Calculated properties

tetragonal niobium tetratelluride (#124) (-0.75% biaxial strain in the (100) plane) was studied in r²SCAN, where its energy relative to the unstrained cell equals 1.075 meV/atom and its mean in-plane stress, positive in tension equals -0.721 GPa.
Within r²SCAN, rhombohedral Ta$_{2}$W$_{4}$Mo (#166) is found to have a density of states within about 0.2 eV of the Fermi level of 0.368 states/eV per atom.
PbFeC2O6 (R-3m) was studied in HSE (remark: doubtful: it includes the strain energy of another functional's geometry), where its formation energy equals -1.46 eV per atom.
Within HSE, orthorhombic strontium stannate (#62) (+3.6% shear strain between [001] and [010]) is found to have a calculated band gap of 3.57 eV. As measured, unstrained SrSnO3 (Pnma) has a band gap of 4.0 eV (approximate value).
Within GGA-PBEsol, monoclinic LaY$_{2}$Co$_{4}$In$_{2}$ (#12) is found to have a net magnetic moment of 0.09 μB per atom.
Within optPBE-vdW, tetragonal EuMg$_{2}$AgSi (#107) is found to have a density of states within about 0.2 eV of the Fermi level of 1.696 states/eV per atom, a spin polarisation near the Fermi level of 76.23 % and a largest spin moment on one atom of 6.551 μB.
monoclinic Au$_{2}$Co$_{2}$TeO$_{6}$ (#12) was studied in CHGNet 0.3.0 (machine-learned potential), where its volume equals 14.3 Å³ per atom.
trigonal CsHgInF$_{6}$ (#149) was studied in PET-MAD-S 1.6 (machine-learned potential), where its elastic constant C44 equals 10.18 GPa, its Poisson's ratio (Hill average) equals 0.374, its longitudinal speed of sound in a polycrystal equals 2.752 km/s, its transverse speed of sound in a polycrystal equals 1.233 km/s and its elastic Debye temperature equals 148.8 K.
Within HISS, ZrAlNi6 (P4/mmm) is found to have a volume of 11.7 Å³ per atom.
Within evGW0@PBEsol, orthorhombic C$_{2}$N$_{2}$Te$_{3}$ (#62) (at 1 GPa) is found to have a calculated smallest direct gap of 2.838 eV.
Within HSE12s, wurtzite zinc telluride (#186) (+2% uniaxial strain along [11-20], other dimensions held) is found to have a calculated smallest direct gap of 2.199 eV and a hole mass (harmonic mean over directions) of 0.333 m_e. In the lab, ZnTe (P63mc) shows a band gap of 2.3 eV (nanostructure, micro-photoluminescence of single nanowires at room temperature). In the lab, unstrained ZnTe (phase not stated) shows a hole mass of 0.6 m_e (directional geometric average mass).
trigonal CsCaBiBr$_{6}$ (#163) was studied in WC (remark: doubtful: it includes the strain energy of another functional's geometry), where its formation energy equals -1.68 eV per atom.